First-principles data

zircon-type ytterbium orthovanadate by HSE06+D3 => formation energy -2.99 eV per atom
Ba$_{6}$Ge$_{25}$ clathrate by AM05 => formation energy -0.31 eV per atom
gadolinium monosilicide (GdSi) (space group No. 62) by vdW-DF2 => formation energy -0.59 eV per atom
Heusler Pd2ZrAl (space group Fm-3m) by HSE06+D3 => formation energy -0.95 eV per atom
Heusler Co$_{2}$MnSn by optB86b-vdW => formation energy -0.10 eV per atom; vs experiment: formation enthalpy = -62.41 kJ/mol (powder, 298 K, high-temperature direct synthesis calorimetry)
LiCa3OsO6 (space group R-3c) by vdW-DF-cx => formation energy -2.42 eV per atom
high-temperature Ru$_{2}$Ge$_{3}$ by RPBE => formation energy -0.31 eV per atom
α-boron suboxide by vdW-DF3-opt2 => formation energy -0.74 eV per atom